Computed values

According to GW (G0W0@HSE06), MgCaSi (Pnma) has a calculated band gap E_g of 0.53 eV. Experimentally, MgCaSi (Pnma) has a band gap of 0.26 eV (photoemission).
At the r²SCAN level, WTlSbO₆ (Ima2) shows a DOS effective mass m_d* of the conduction band of 2.2 m0, a conduction-band effective DOS at 300 K of 8.3e+19 per cm³, an energy separation between the two lowest conduction bands of 0.44 eV, an effective mass of a hole (m*_h) of 3.1 m0, a hole density-of-states effective mass of 5.2 m0 and a N_V (300 K) of 3e+20 per cm³.
At the r²SCAN level, Ba2RhPd3In4 (P-4m2) shows an ε″ (interband, 3 eV) of 6.5 and an ε″ (interband, 5 eV) of 3.9.
At the r²SCAN level, In₁₂PdY₄ (Im3̄m) shows a perceptual lightness L* of 86, an a* of -1, a CIELAB b* of 2 and a CIELAB chroma C* of 3.
According to r2SCAN+rVV10, Ca₄GeBr₄ (C2/m) has a DOS effective mass m_d* of the conduction band of 0.72 m0, a conduction-band effective DOS at 300 K of 1.5e+19 per cm³, an energy separation between the two lowest conduction bands of 0.65 eV, an effective mass of a hole (m*_h) of 0.75 m0, a hole density-of-states effective mass of 2.0 m0 and a N_V (300 K) of 6.9e+19 per cm³.
At the r²SCAN level, MgRh4Zn2Sn (P4/mmm) shows a d_NN(Mg–Rh) of 2.65 angstrom, a d_NN(Rh–Zn) of 2.65 angstrom and a d_NN(Rh–Sn) of 2.66 angstrom.
At the r2SCAN+rVV10 level, Li2SnBr6 (R-3) shows an energy above hull (E_hull) of 0.0 meV/atom, an atomization energy per atom of 2.95 eV atom⁻¹, a mass density of 4.25 g/cm³ and a formation energy with SOC of -1.208 eV atom⁻¹.
At the r²SCAN level, ZrCrSi (I4/mmm) shows an optical reflectivity R at 450 nm of 46 %, an optical reflectivity R at 550 nm of 48 %, an optical reflectivity R at 633 nm of 55 % and an optical reflectivity R at 650 nm of 55 %.
According to r²SCAN, In₅Th₃ (Cmcm) has an ε″ (interband, 0.5 eV) of 60, an ε″ (interband, 0.75 eV) of 47, an ε″ (interband, 1 eV) of 42, an ε″ (interband, 1.25 eV) of 37, an ε″ (interband, 1.5 eV) of 30 and an ε″ (interband, 2 eV) of 25.
At the HSE06 level, InBiEu₂O₇ (Imma) shows a calculated direct band gap of 2.20 eV.
According to r²SCAN, WCrAl (P3m1) has an average volume per atom of 14.3 A^3/atom.
According to r²SCAN, SnAu₂Ag₅ (Pbam) has an unscreened free-carrier plasma energy ħω_p of 6.38 eV, a smallest eigenvalue of the unscreened plasma frequency tensor of 6.11 eV, a −ε′/ε″ (633 nm) of 1.4, a solar energy absorption of an opaque layer of 20 %, a luminous transmittance T_lum for a 10 nm thin film of 30 % and a spectral width of the hyperbolic regime of 0.00 eV.
At the r²SCAN level, In₂IrBa₈ (C2/m) shows an indium 5p occupation number per atom of 3.6 and an occupied In 5p band center relative to the Fermi level of -0.73 eV.
According to r²SCAN, Al₅RhNi₄ (P4/mmm) has a formation energy from the elements of -0.76 eV atom⁻¹.
According to r2SCAN+rVV10, PbBa₂Te₃ (Immm) has an electric field gradient (EFG) V_zz at barium nuclei of -1.74 ×10²¹ V/m², a Ba quadrupolar asymmetry parameter η_Q of 0.51, a Ba quadrupolar coupling constant C_Q (absolute value) of 9.94 MHz, a highest Ba NQR frequency of 5.18 MHz, an electric field gradient (EFG) V_zz at lead nuclei of 7.66 ×10²¹ V/m² and a Pb quadrupolar asymmetry parameter η_Q of 0.30.
At the r2SCAN+rVV10 shifted to the HSE06 gap level, C₅H₄N₂O₅Sr (P2₁/c) shows an E_onset (direct absorption, α = 1/μm) of 4.85 eV, a calculated absorption onset energy minus bandgap of 0.10 eV, an E_onset (direct absorption, α = 10/μm) of 4.94 eV, a linear absorption coefficient (direct transitions, 589 nm) of 0.00 per μm and a η_max of an ideal 0.5 μm thick solar cell (direct transitions only) of 0.0 %.
At the r2SCAN+rVV10 level, NpSbBr₆ (C2) shows a conduction-band effective mass at 13° from [101] of 32 m0.
At the r²SCAN level, U₂N₂S (P3̄m1) shows a D(E_F) with spin-orbit interaction of 0.93 per eV per atom.
At the r²SCAN level, Zr₂Si (P6̄2m) shows a density of states at the Fermi level of 0.56 per eV per atom.
According to r²SCAN, Cu₂Rh₂Ni₅ (C2/m) has an on-site magnetic moment m_Rh of 0.79 μ_B and an on-site magnetic moment m_Cu of 0.07 μ_B.
According to HSE06, Zn₄RhLa (F4̄3m) has a calculated band gap E_g of 0.54 eV.
According to r²SCAN, RbAcCuO3 (C2/m) has an electron effective mass along b of 0.57 m0 and an electron effective mass along a of 16 m0.
At the r2SCAN+rVV10 level, Pb₂LiRbI₆ (R3) shows a rubidium 4p occupation number per atom of 6.0, a rubidium 4p band centre (filled states only, valence band top at zero) of -10.13 eV, a lead 6s occupation number per atom of 2.0, a lead 6s band centre (filled states only, valence band top at zero) of -7.10 eV, a lead 6p occupation number per atom of 1.6 and an iodine 5p occupation number per atom of 5.4.
At the r²SCAN level, Ga₄InAu₃Ba₂ (P4̄m2) shows a real part of the dielectric function at 633 nm of -6.1 and an Im(ε) at 633 nm of 21.